{"compound": "Mg2TiGeO6", "space_group": "C2/m", "method": "SCAN+rVV10", "theoretical energy band gap [eV]": 2.67}
{"compound": "ordered Hg0.75Zn0.25S0.75Te0.25", "space_group": "Pm", "method": "rMS-RPBEl", "theoretical energy band gap [eV]": 0.00}
{"compound": "ordered Ga0.5Al0.5As0.75Sb0.25", "space_group": "C2", "system": "-2% (001) biaxial strain", "method": "HISS", "theoretical energy band gap [eV]": 1.81}
{"compound": "mercury zinc selenide (Hg2ZnSe3)", "space_group": "P3m1", "system": "under 2 GPa", "method": "DFT-HSE06", "theoretical energy band gap [eV]": 0.44}
{"compound": "potassium aluminum niobium oxide (KAl2NbO6)", "space_group": "C2/m", "method": "DFT-r2SCAN", "theoretical energy band gap [eV]": 3.80}
{"compound": "ordered Ta0.75Nb0.25As0.25P0.75", "space_group": "Cm", "method": "r2SCAN+SOC", "theoretical energy band gap [eV]": 0.00}
{"compound": "CsCl-type RuSi", "space_group": "Pm-3m", "system": "ε = -3.6% along [111], all other strain components zero", "method": "DFT-HSE06", "theoretical energy band gap [eV]": 0.00, "experimental value": "unstrained RuSi (P213): band gap 0.26 eV (electrical transport)"}
{"compound": "Cs3La3Te2S4", "space_group": "P1", "method": "RS-DDH", "theoretical energy band gap [eV]": 3.43}